## Zr6Ge2N (P-31m)
HLE17 results
DOS within ~0.4 eV of EF: 0.902 states/eV per atom

## Zn2VS4 (I-4, no. 82)
r²SCAN results
net spin moment: 0.14 Bohr magnetons per atom

## SnSiO4 (Cmmm)
mBJ results
median optical transition energy: 12.86 eV

## Co4Ag2AlSn (P4/mmm, no. 123), SL with (m, n) = (1, 1)
PBEsol results
stiffness matrix element C44: 123.7 GPa
Hill-averaged Poisson ratio: 0.356
longitudinal sound velocity vl (polycrystalline): 4.951 km/s
polycrystalline shear wave velocity: 2.340 km/s
Debye temperature ΘD from the average sound velocity: 330.9 K

## HfPd2Cu (P4/mmm)
RPA@r2SCAN results
formation energy: -0.50 eV atom⁻¹

## Cu2AlGaO4 (P2/m), 1 + 1 superlattice
LDA (VWN) results
theoretical bandgap: 1.48 eV
lab value: CuAl0.5Ga0.5O2 (alloy, R-3m): band gap = 2.84 eV (optical absorption)

## Ti2CuAl2 (I4mm, no. 107)
MACE-MPA-0 (machine-learned potential) results
formation energy: -0.35 eV atom⁻¹

## Cs2BaSrSb2 (Pmma), 2 + 2 superlattice
HSE06 results
atomic volume: 50.9 Å3/atom

## CaZnP (C2/m, no. 12)
r²SCAN results
theoretical bandgap: 0.94 eV

## Mn2Ga2Se5, two-dimensional structure, bilayer, parallel stacking, Se above subsurface Se
rVV10 results
E_vac − EF: 4.25 eV

## ordered Ta0.5Nb0.5B2 (P6/mmm, no. 191), SL with (m, n) = (2, 2)
BEEF-vdW results
B0: 297 GPa

## CrWNi6 (P4/mmm, no. 123), SL with (m, n) = (1, 1)
PET-OMat-S (machine-learned potential) results
arithmetic mean of the Voigt and Reuss shear moduli: 87.88 GPa
Young's modulus (Voigt–Reuss–Hill average): 231.3 GPa
stiffness matrix element C11: 361.2 GPa
stiffness matrix element C12: 107.8 GPa
stiffness matrix element C13: 170.2 GPa
stiffness matrix element C33: 267.1 GPa